Compound & Space group & Case & Theory & Remark & Mean atomic volume [A^3/atom] & measured \\
\hline
Ga₂TeSe & No. 156 & external pressure of 6 GPa & MACE-MPA-0+D3(BJ) (machine-learned potential) & - & 23.6 & - \\
CoHgAsBr & No. 156 & - & SevenNet-l3i5 (machine-learned potential) & - & 23.7 & - \\
ScSbSe₂Te & No. 160 & - & r²SCAN+rVV10 & - & 27.3 & - \\
paraelectric LiNbO3 & R-3c & - & PET-OMAD-S (machine-learned potential) & - & 10.6 & volume 10.29 Å³/atom (diffraction) \\
Mg₃Al₂N₄ & No. 15 & +2% biaxial strain parallel to (100) & SevenNet-0 (machine-learned potential) & - & 11.2 & - \\
BaPbCuO3 & Imm2 & at 2.5 GPa & PBEsol & - & 15.5 & - \\
Ba₃SrSn₄O₁₂ & No. 25 & +2.4% [100] uniaxial strain & rigid-ion Morse (force field) & doubtful & 14.1 & - \\
WNbS₂Se₂ & No. 156 & -1.5% biaxial strain parallel to (0001) & GFN1-xTB (tight binding) & - & 17.1 & - \\